Computed values

Compound & Space group & System & expt. & Method & Remark & Result \\
\hline
In$_2$AlGaO$_6$ & No. 6 & - & - & DFT-r2SCAN & - & theoretical band-gap energy 2.46 eV \\
ZrTiNbN$_3$ & No. 44 & (010) facet, 8.8 Å film & - & rev-vdW-DF2 & - & work function 2.88 eV \\
LiCuClBr & P3m1 & (11-20) surface, 9.7 Å film & - & DFT-r2SCAN & - & theoretical band-gap energy 2.50 eV \\
TiIrO$_4$ & No. 65 & - & - & DFT-PBEsol & - & a-axis lattice constant 6.403 angstrom; unit-cell parameter b 6.442 angstrom; c lattice constant 3.058 angstrom; volumetric mass density 8.007 g/cm³; mean nearest-neighbour distance 1.968 angstrom; minimum interatomic distance 1.965 angstrom \\
Pd3Ni3Ge2Si & Pm & - & - & RPBE & - & DOS near E$_F$ (about ±0.4 eV) 0.308 states/eV per atom \\
bcc iron & No. 229 & (111) facet, 6.4 Å film & Fe (δ, Im-3m): mean surface energy = 2.08 J/m² (polycrystal) & EAM (force field) & - & surface energy 2.65 J/m² \\
ScGaAlN$_3$ & No. 44 & (010) facet, 6.5 Å film & - & DFT-PBEsol & - & surface energy 1.12 J/m² \\
ordered Ga$_{0.2}$Al$_{0.8}$As & No. 44 & - & - & DFT-PBEsol & - & static dielectric constant κ 12.3 \\
NiIn$_2$ & No. 140 & - & - & SevenNet-0 (machine-learned potential) & - & cell volume per atom 19.5 Å^3/atom \\
ScNbSe$_4$ & No. 10 & ultrathin sheet, 2 layers & - & rVV10 & - & work function 5.70 eV \\
ordered SnS$_{1.5}$Se$_{0.5}$ & No. 44 & (110) facet, 15.7 Å film & - & PW91 & - & theoretical band-gap energy 0.52 eV \\
α-lithium aluminum oxide & No. 166 & - & LiAlO2 (P41212): volume = 10.43 Å³/atom (345 K, diffraction) & PET-OMAD-S (machine-learned potential) & - & cell volume per atom 8.0 Å^3/atom \\
Sn$_2$SiC & No. 160 & (11-20) facet, 3.8 Å film & - & DFT-r2SCAN & - & theoretical minimum direct band gap 0.695 eV \\
ordered ZnS$_{0.75}$Se$_{0.25}$ & No. 156 & P replacing S (PS) (site 1 of 3), 1 in 12 & - & PET-OMat-S (machine-learned potential) & - & substitutional energy 1.81 eV \\
Cd5SSe2Te2 & R3m & In substituting for Cd (next to 1 Se and 3 Te), 6.67% In & - & WC & doubtful & total spin moment per cell 0.013 μB; highest spin moment of any atom 0.002 μB \\
Al$_3$BN$_4$ & - & ultrathin sheet & - & DFT-PBEsol & doubtful: the cell and its end members may not have kept one structure & mixing energy relative to isostructural BN and AlN sheets 194.8 meV atom⁻¹ \\
Y$_4$Sc$_2$AlInN$_8$ & No. 1 & - & - & DFT-PBE & - & harmonic average of the effective mass of holes over crystal directions 0.710 m_0; enthalpy of mixing ΔH$_{mix}$ from the Cm end members Y$_2$ScInN$_4$ and Y$_2$ScAlN$_4$ 1.315 meV atom⁻¹ \\
CoCuAl$_2$ & - & (110)-oriented film, about 10 Å thick & - & DFT-r2SCAN & - & DOS near E$_F$ (about ±0.2 eV) 0.337 states/eV per atom; highest spin moment of any atom 1.108 μB \\
GeBi$_2$Te$_4$ & No. 166 & Pb replacing Bi (PbBi), 1 in 8 & - & rev-vdW-DF2 & - & substitutional energy 0.07 eV \\
K$_2$CdSiSe$_4$ & No. 82 & (100) facet, 3.8 Å film & - & DFT-r2SCAN & doubtful: it includes the strain energy of another functional's geometry & surface energy 0.34 J/m² \\
ordered AlP$_{0.5}$As$_{0.5}$ & No. 8 & Zn replacing Al (ZnAl) (next to 1 As and 3 P), under -3.6% of biaxial strain in the (11-20) plane ({110} on the underlying cubic axes), 1 in 18 & - & DFT (LDA) & doubtful: it includes the strain energy of another functional's geometry & substitutional energy 1.42 eV \\
211 MAX phase vanadium aluminum carbide & - & (10-10) facet, 10.1 Å film & - & DFT-PBE & - & DOS near E$_F$ (about ±0.2 eV) 0.802 states/eV per atom \\
TaWSi$_4$ & No. 12 & Nb replacing W (NbW), 25% Nb & - & DFT-r2SCAN & - & a-axis lattice constant 8.643 angstrom; unit-cell parameter b 3.249 angstrom; c lattice constant 6.502 angstrom; average distance from the dopant site to its 10 nearest neighbors 2.663 angstrom; relative change in volume per atom 1.057 % \\
FeB-type HfSi & Pnma & (001) surface, 10.4 Å film & - & PW91 & - & work function 4.07 eV \\
MoSSe & No. 164 & ultrathin sheet, 3 layers & - & DFT (LDA) & doubtful & CBM depth below vacuum 4.04 eV \\
Cu$_2$ZrPd & No. 123 & - & - & DFT-PBEsol & doubtful: the cell and its end members may not have kept one structure & enthalpy of mixing ΔH$_{mix}$ from the Pm-3m end members CuZr and CuPd -18.46 meV atom⁻¹ \\
TiTaSiGe & No. 8 & (010) facet, 3.6 Å film & - & optB86b-vdW & - & work function 4.17 eV \\
TaNbFe$_4$Al$_2$ & No. 166 & - & - & DFT-PBE & without LO-TO splitting & top zone-centre optical mode 338 1/cm \\
Sn2Ge4Se3Te3 & Cm & (010) surface, 12.5 Å film & - & rev-vdW-DF2 & - & theoretical minimum direct band gap 0.581 eV \\
TiPdSi$_2$ & No. 31 & (100) facet, 7.8 Å film & - & optB88-vdW & - & theoretical band-gap energy 0.00 eV \\
MoSi5C6 & Cm & B substituting for C (site 6 of 6), 1 in 18 & - & DFT-r2SCAN & - & a-axis lattice constant 10.46 angstrom; unit-cell parameter b 3.077 angstrom; c lattice constant 8.973 angstrom; average distance from the dopant site to its 4 nearest neighbors 2.057 angstrom; relative change in volume per atom 0.726 % \\
TiSnSe4 & P3m1 & Cl substituting for Se (site 3 of 4), 1 in 16 & - & DFT (LDA) & doubtful: it includes the strain energy of another functional's geometry & substitutional energy -1.16 eV \\